C2NbTa (P-6m2), (11-20) surface plane, 7.4 Å film by DFT-LDA => E_vac − EF 4.42 eV
Al4Co3 (Cm), (010) surface plane, 5.4 Å film by GGA-PBEsol => E_vac − EF 4.22 eV
epsilon-FeSi (P213), (001) surface plane, 6.7 Å film by r2SCAN+rVV10 (remark: doubtful) => E_vac − EF 4.68 eV
AgBiPCl (R3m), sheet, 3 layers by rev-vdW-DF2 (remark: doubtful) => E_vac − EF 3.86 eV
Ge3IrLa (I4mm), (100) surface plane, 4.4 Å film by optB88-vdW => E_vac − EF 4.25 eV
WGe2 (I4/mmm), (001) surface, 16.6 Å film by GGA-PBE => E_vac − EF 4.50 eV
B2 FeRh, (110) surface plane, 12.6 Å film by GGA-PBEsol => E_vac − EF 4.93 eV
Rh3W (P63/mmc), (0001) surface plane, 4.4 Å film by GGA-PBE => E_vac − EF 5.10 eV
Ag2CuSn (Pmn21), (100) surface plane, 9.2 Å film by GGA-PBE => E_vac − EF 4.45 eV
InLaPt (P-62m), (10-10) surface plane, 13.4 Å film by r2SCAN+SOC => E_vac − EF 2.93 eV
HfSnS2Se2 (P2/m), sheet, 1 layer by DFT-LDA => E_vac − EF 6.04 eV
As2Se3, neutral Se-on-As antisite (6-fold site) in a sheet, 30-atom cell by r²SCAN => E_vac − EF 4.38 eV
Co2NiSi6 (P-3m1), (11-20) surface plane, 5.6 Å film by GGA-PBEsol => E_vac − EF 4.90 eV
L10 MnGa (P4/mmm), (110) surface, 7.6 Å film by GGA-PBEsol => E_vac − EF 4.55 eV
Pd (Fm-3m), (111) surface plane, 6.7 Å film by PW91 => E_vac − EF 5.36 eV [experimental value: work function 5.67 eV ((111) face, from a review of measurements)]
pyrite-type PdSb2, (001) surface plane, 9.7 Å film by vdW-DF-C09 => E_vac − EF 4.28 eV
P2Zr (Pnma), (010) surface plane, 7.0 Å film by GGA-PBEsol => E_vac − EF 4.48 eV
GeSi4C (Imm2), (010) surface, 7.3 Å film by DFT-LDA => E_vac − EF 4.95 eV
Cr2In (I4/mmm), (110) surface plane, 6.4 Å film by DFT-LDA => E_vac − EF 4.84 eV
HfZrNbN3 (P3m1), (11-20) surface, 6.4 Å film by GGA-PBE => E_vac − EF 3.14 eV
Al2CoIr, (110)-oriented slab, about 8 Å thick, with Ag for the outermost Al by GGA-PBEsol => E_vac − EF 4.91 eV
Si2Ti, (001)-oriented slab, about 11 Å thick, with Ta for the outermost Ti by GGA-PBEsol => E_vac − EF 4.25 eV
CNNbTa (Imm2), (100) surface plane, 6.0 Å film by GGA-PBE => E_vac − EF 4.17 eV
C (R-3m), sheet, 2 layers by rVV10 (remark: doubtful) => E_vac − EF 4.32 eV [experimental value: C (graphene): work function 4.5 eV (monolayer, neutral graphene)]
B2 AuMg (Pm-3m), (110) surface, 9.2 Å film by optB86b-vdW => E_vac − EF 4.23 eV
AgAl2Cu (P4mm), (110) surface plane, 8.0 Å film by GGA-PBEsol => E_vac − EF 4.39 eV
TaW2 (Fmmm), (001) surface plane, 6.8 Å film by r²SCAN => E_vac − EF 4.96 eV
C4Hf3Ti (R-3m), (11-20) surface plane, 6.4 Å film by DFT-LDA => E_vac − EF 3.63 eV
FeB-type HfSi, (100) surface plane, 10.4 Å film by rVV10 => E_vac − EF 3.24 eV
As2CuY (P4/nmm), (100) surface plane, 7.7 Å film by r²SCAN => E_vac − EF 4.00 eV
GeMoSi (I4mm), (110) surface plane, 9.2 Å film by GGA-PBEsol => E_vac − EF 4.32 eV
HfSeTe (P3m1), 2D form, 2 layers by MS2 (remark: doubtful) => E_vac − EF 5.00 eV